Computed values

W₂ZrN₃ in Cm, monoclinic | r²SCAN | formation energy from the elements -0.8 eV atom⁻¹
B27 titanium monosilicide, under biaxial strain of +0.5% in the (001) plane | SevenNet-l3i5 (machine-learned potential) | lowest ω_opt(Γ) (< 0 if imaginary) 157.3 cm-1
Co₃Ni in Pm-3m, cubic | LDA | average DOS within approximately ±0.2 eV of the Fermi level 1.082 states/eV per atom | average Fermi velocity 3.157 10⁵ m/s | near-E_F spin polarization -66.63 % | max. atomic spin moment m_s 1.629 Bohr magnetons
CuAuNa₂Te₂ in P-6m2, hexagonal | GGA-PBEsol | formation energy from the elements -0.5 eV atom⁻¹
AlRu₂Fe in R-3m, rhombohedral | GGA-PBEsol | average DOS within approximately ±0.4 eV of the Fermi level 0.713 states/eV per atom | G_VRH 122.2 GPa | E_VRH 313.5 GPa | elastic constant C11 424.2 GPa | elastic constant C12 158.9 GPa | elastic constant C13 138.9 GPa
AlScYN₃ in P3m1, trigonal | PET-OMat-S (machine-learned potential) (remark: without LO-TO splitting) | highest Γ-point phonon frequency 649 cm-1
Al₂GaIn₅O₁₂ in P1, triclinic, under biaxial strain of +3% in the (100) plane | LDA | computed direct gap E_g,dir 1.733 eV
GeZrSnO6 in Cm | BEEF-vdW | volume per atom 13 A^3/atom
AgSeF₆ in Fm-3m, cubic, with the lattice vectors of AgTeF₆ | rSCAN | average DOS within approximately ±0.2 eV of the Fermi level 0.212 states/eV per atom
SnGe₃Pb₈ in P3m1, trigonal | GGA-PBEsol | volume per atom 36 A^3/atom
Ba2HfS4 in I4/mmm, -1.5% biaxial strain in the (001) plane | r²SCAN | unit-cell parameter a 4.873 Å | unit cell dimension c 15.93 Å | density ρ 5.105 g/cm³ | average nearest-neighbor distance ⟨d_NN⟩ 2.668 Å | shortest Ba nearest-neighbour distance 3.105 Å | longest Ba bond length in the first coordination shell 3.458 Å [experimental value: unstrained Ba2HfS4 (I4/mmm): a = 4.834, c = 15.842 Å (powder X-ray diffraction)]
Heusler SnPd₂Ti in Fm-3m, cubic | GGA-PBEsol | lowest ω_opt(Γ) (< 0 if imaginary) 90.51 cm-1
VMo₄ZrN₆ in R3, rhombohedral | GGA-PBEsol | average DOS within approximately ±0.4 eV of the Fermi level 0.545 states/eV per atom | G_VRH 172.9 GPa | E_VRH 444.6 GPa | elastic constant C11 599.9 GPa | elastic constant C12 234.6 GPa | elastic constant C13 201.8 GPa
Cd₃PbS₄ in Cm, monoclinic, under biaxial strain of +2% in the (100) plane | MACE-MPA-0 (machine-learned potential) (remark: without LO-TO splitting) | highest Γ-point phonon frequency 271 cm-1
HfSSe in P3m1, trigonal, at 1 GPa | r²SCAN+D3(BJ) (remark: without LO-TO splitting) | highest Γ-point phonon frequency 329 cm-1
Mg2CdTe2Se in Cmc21 | r²SCAN | mean Se–neighbor distance (4 nearest neighbors) 2.628 Å